First-principles data

Formula; Space group; Case; measured; Theory; Atomic volume [A^3/atom]
shandite Co3S2Sn2; -; spin-unpolarized; Co3S2Sn2 (R-3m): volume = 15.54 Å³/atom (diffraction); DFT-PBEsol; 15.0
Al2GaN3; No. 164; +2.4% (0001) biaxial strain; -; SevenNet-l3i5 (machine-learned potential); 9.2
Hg3Se2Te; P-3m1; -; -; DFT-r2SCAN; 25.2
InGa2P3; P3m1; -3% uniaxial strain along [0001]; -; PET-OMat-S (machine-learned potential); 22.3